Cs2ZnGe3Se8 (P212121): calculated and measured properties

Volume: experiment: 30.14 Å³/atom (293 K, diffraction) | calculated: vdW-DF-cx 29.37 Å³/atom; r2SCAN-L 31.55 Å³/atom; HSE06 hybrid DFT 33.45 Å³/atom; SCAN 31.21 Å³/atom; DFT (PBEsol) 29.84 Å³/atom; vdW-DF2 34.01 Å³/atom; r2SCANh 31.79 Å³/atom; DFT (PBE) 34.14 Å³/atom; DFT-LDA 27.57 Å³/atom; PBE0 33.31 Å³/atom; r2SCAN0 31.7 Å³/atom; optB86b-vdW 29.86 Å³/atom; revPBE+D3 29.23 Å³/atom; r2SCAN meta-GGA 31.75 Å³/atom
Band gap: experiment: 2.31 eV (orthorhombic) | calculated: DFT-LDA 1.11 eV; PBE0, on the r2SCAN+rVV10 structure 3.01 eV; DFT (PBEsol) 1.28 eV; mTASK, on the r2SCAN+rVV10 structure 2.52 eV; HSE06 hybrid DFT 2.47 eV; r2SCAN0, on the r2SCAN+rVV10 structure 3.19 eV; SCAN 1.68 eV; r2SCAN meta-GGA 1.77 eV; r2SCAN+D3 1.75 eV; r2SCAN with spin-orbit coupling, on the r2SCAN+rVV10 structure 1.70 eV; r2SCANh, on the r2SCAN+rVV10 structure 2.31 eV; r2SCAN+rVV10 1.71 eV; DFT (PBE) 1.38 eV; PBE0 3.17 eV